Computed values

Task: estimate the DFT-PBEsol result for the (1 1 0) facet of chalcopyrite CuTlSe₂ (d_slab = 8.3 Å).
Answer: surface energy 0.36 J/m²

Task: estimate the DFT-PBE result for the (1 0 0) facet of YGaAlN₃ (P2₁) (d_slab = 5.1 Å).
Answer: mean distance to the nearest neighbour 1.916 Å, distance between the film's outermost nuclei 3.870 Å and shortest distance between two atoms 1.833 Å

Task: estimate the DFT (LDA) result for the (1 0 0) facet of TaMn (Cmmm) (d_slab = 11.1 Å).
Answer: density of states within about 0.2 eV of the Fermi level 0.896 states/eV per atom, spin polarisation near the Fermi level -1.97 % and largest spin moment on one atom 3.328 μB

Q: What does DFT-PBEsol give for the neutral Al vacancy in MoFe₂Al (I4/mmm) (32-atom host supercell)?
A: The density of states within about 0.4 eV of the Fermi level is 0.681 states/eV per atom, the net spin moment of the cell is 0.001 μB and the largest spin moment on one atom is 0.891 μB.

Q: What does rigid-ion Morse (force field) give for ordered Mg₀.₅Zn₀.₅O (Pmn2₁)?
A: The volume is 11.8 Å³ per atom.

Q: What does vdW-DF2 give for the (0001) facet of A-La₂O₃ (d_slab = 12.1 Å)?
A: The electron affinity is 1.94 eV.
Experimentally, La2O3 (P-3m1) has an electron affinity of 1.9 eV.

Q: What does DFT (LDA) give for the (0 1 0) facet of ordered GeS₀.₅Te₀.₅ (Cm) (d_slab = 8.1 Å)?
A: The electron affinity is 4.29 eV.

Task: estimate the PET-OMat-S (machine-learned potential) result for a Sn substitutional on Ga (site 1 of 2) in In₂GaN₃ (P3m1) (1/6 substitution).
Answer: substitution energy 1.11 eV

Q: What does DFT-PBEsol give for ordered Ge₀.₅Sn₀.₅O₂ (C2)?
A: The formation energy is -1.47 eV per atom.

Q: What does MACE-MPA-0 (machine-learned potential) give for the (1 1 1) facet of vacancy-ordered double perovskite Cs₂SnBr₆ (d_slab = 18.7 Å)?
A: The surface energy is 0.05 J/m².

Q: What does optB86b-vdW give for Ge₃SnSi₂N₈ (Pm)?
A: The calculated band gap is 2.13 eV.

Task: estimate the DFT-PBE result for C₃Si₅ (R3m).
Answer: lattice constant a 3.153 Å, lattice constant c 34.71 Å, density 2.941 g/cm³, mean distance to the nearest neighbour 1.891 Å and shortest distance between two atoms 1.623 Å

Q: What does DFT (r2SCAN) give for ordered FeS₀.₅Se₀.₅ (P4mm)?
A: The density of states within about 0.2 eV of the Fermi level is 0.574 states/eV per atom and the mean Fermi velocity is 2.896 10⁵ m/s.

Q: What does DFT-PBE give for Sc substituting for Ti (site 2 of 2) in HfWTi2O8 (Cmm2) (1 in 4)?
A: The lattice constant a is 6.688 Å, the lattice constant b is 6.778 Å, the lattice constant c is 6.177 Å, the mean distance from the doped site to its 6 nearest neighbours is 2.122 Å and the change in volume per atom is 1.609 %.

Q: What does DFT-PBE give for the (110) surface of Pb2TeS (P4/mmm) (6.3 Å film)?
A: The ionization potential is 4.49 eV.

Task: estimate the DFT (r2SCAN) result for a Hf substitutional on Ti in γ-CuTi-type TiAg (25% Hf doping).
Answer: density of states within about 0.4 eV of the Fermi level 0.457 states/eV per atom

Task: estimate the r2SCAN+D3(BJ) result for a 2D sheet of ZrSnTe₄.
Answer: density of states within about 0.4 eV of the Fermi level 0.359 states/eV per atom

Task: estimate the DFT-PBEsol result for a neutral N vacancy in W2MoN3 (R32) (24-atom cell).
Answer: density of states within about 0.4 eV of the Fermi level 0.442 states/eV per atom

Task: estimate the PET-MAD-S 1.6+D3(BJ) (machine-learned potential) result for Bi2OS2 (P4/nmm).
Answer: volume 21.6 Å³ per atom

Task: estimate the PET-OMat-S+D3(BJ) (machine-learned potential) result for Ti₃Pt₃Ge₂Si (I4̄m2).
Answer: shear modulus (Hill average) 62.41 GPa, Young's modulus (Hill average) 166.3 GPa, elastic constant C11 261.1 GPa, elastic constant C12 96.06 GPa, elastic constant C13 138.5 GPa and elastic constant C33 219.9 GPa

Task: estimate the HSE06@PBE result for the (001) surface of SrCaGe (Pnma) (18.4 Å film).
Answer: calculated band gap 0.42 eV

Task: estimate the PBEsol+D3 result for MgGeN₂ (P3m1) (remark: doubtful: the gap is so narrow that the bands may be crossed or inverted).
Answer: calculated smallest direct gap 0.094 eV
Experiment gives MgGeN2 (Pna21) a band gap of 4.28 eV (film, optical transmittance).

Task: estimate the TPSS result for the neutral Y vacancy in AlB2-type YB₂ (24-atom host supercell).
Answer: density of states within about 0.4 eV of the Fermi level 0.314 states/eV per atom

Task: estimate the DFT (LDA) result for the (101̄0) facet of Ta₂NbC₃ (P3̄m1) (d_slab = 8.2 Å).
Answer: work function 4.50 eV

Task: estimate the revPBE+D3(BJ) result for the (0 0 1) facet of rock-salt InN (Fm3̄m) (d_slab = 11.6 Å).
Answer: work function 4.10 eV

Task: estimate the WC result for Si₂GeO₆ (C2).
Answer: mean electron effective mass 0.53 electron masses

Q: What does DFT-PBEsol give for a neutral Sb-on-I antisite defect in Ba₂SbI (P3m1) (36-atom host supercell) (remark: doubtful)?
A: The largest spin moment on one atom is 0.383 μB.

Q: What does optB88-vdW give for ZrTiN2 (R-3m)?
A: The density of states within about 0.2 eV of the Fermi level is 0.408 states/eV per atom.

Task: estimate the PBE+D3(BJ) result for the (0 1 0) facet of ordered In₀.₂₅Ga₀.₇₅P (Cm) (d_slab = 9.8 Å) (remark: doubtful: it includes the strain energy of another functional's geometry).
Answer: surface energy 0.93 J/m²

Q: What does DFT (r2SCAN) give for the neutral Li interstitial in hexagonal LaCl₃ (in the lanthanum-rich limit, using a cell of 24 atoms)?
A: The formation energy is -0.08 eV.

Q: What does PET-OMat-S (machine-learned potential) give for the (001) surface of Ta3Ge5Si (C2) (6.7 Å film)?
A: The surface energy is 1.44 J/m².

Task: estimate the DFT-PBE result for SnPbC₂Si₁₂ (R3m).
Answer: volume 19.3 Å³ per atom